Computed values

We ran GFN1-xTB (tight binding) on Ga3AlP2As2 in Pm and found that its cell volume per atom is 22.7 A^3/atom.
When FePd in Pm-3m (at 1.5 GPa) is calculated with AM05 (remark: not the ground state), the cell volume per atom is 13.3 A^3/atom.
When NiAg9 in P-6m2 is calculated with EAM (force field), the cell volume per atom is 16.7 A^3/atom.
We ran PBE on InGa2PAs2 in P3m1 (+1% uniaxial strain parallel to [11-20]) and found that its cell volume per atom is 24.8 A^3/atom.
We ran PET-OMat-S (machine-learned potential) on HfNb7C2N6 in Pmm2 (-3.6% biaxial strain in the (100) plane) and found that its cell volume per atom is 10.6 A^3/atom.
We ran PBE on Ta3Ga2 in P4/mbm ((110) in-plane biaxial strain of -2%) and found that its cell volume per atom is 16.3 A^3/atom.
When TaNbS5 in Imma (at 0.5 GPa) is calculated with PBE, the cell volume per atom is 24.7 A^3/atom.
We ran EAM (force field) on FePt2Ni in P4/mmm and found that its cell volume per atom is 12.7 A^3/atom.
When ordered Ta0.75Nb0.25C in R-3m ((0001) in-plane biaxial strain of +1.5%) is calculated with PET-MAD-S 1.6 (machine-learned potential), the cell volume per atom is 11.3 A^3/atom.
We ran r²SCAN on Sc4O3S3 in P2/m and found that its cell volume per atom is 15.7 A^3/atom.
When Ag3NiAl4 in R3 is calculated with EAM (force field), the cell volume per atom is 16.8 A^3/atom.
We ran rigid-ion Morse (force field) on TiSiO4 in C2 and found that its cell volume per atom is 18.2 A^3/atom.
When rock-salt KH is calculated with PBEsol, the cell volume per atom is 21.6 A^3/atom. When it is measured, the volume is 23.15 Å³/atom (diffraction).
We ran PBE on TaW5N6 in C2/m and found that its cell volume per atom is 10.2 A^3/atom.
We ran PBE on fcc Cu (+2.4% uniaxial strain parallel to [111]) and found that its cell volume per atom is 12.0 A^3/atom. Experiment gives unstrained Cu (Fm-3m) a volume of 11.81 Å³/atom (diffraction).
When Bi7As3 in Cm ((010) in-plane biaxial strain of -3%) is calculated with LDA, the cell volume per atom is 28.7 A^3/atom.
When Pt2NI in P-4m2 is calculated with PBEsol, the cell volume per atom is 18.3 A^3/atom.
When SrAl4 in I4/mmm is calculated with PET-MAD-S 1.6 (machine-learned potential), the cell volume per atom is 22.2 A^3/atom.
When AuPdSn2 in P-31m (at 6 GPa) is calculated with PBE, the cell volume per atom is 21.0 A^3/atom.
We ran PBE on Sr2GaTaO6 in I4/m ((001) in-plane biaxial strain of -0.5%) and found that its cell volume per atom is 12.6 A^3/atom. Experimentally, unstrained Sr2GaTaO6 (I4/m) has a volume of 12.27 Å³/atom (298 K, diffraction).
We ran PET-OMAD-S (machine-learned potential) on In4AsPSb2 in Pm (-1% uniaxial strain parallel to [100]) and found that its cell volume per atom is 30.3 A^3/atom.
We ran PBEsol on TiSn3O8 in Cmmm and found that its cell volume per atom is 11.8 A^3/atom.
We ran PBEsol+D3(BJ) on ordered In0.5Ga0.5Te in R3m and found that its cell volume per atom is 30.0 A^3/atom.
When ordered Mg0.2Zn0.8O in Cm ((100) in-plane biaxial strain of -3.6%) is calculated with rigid-ion Morse (force field), the cell volume per atom is 11.4 A^3/atom.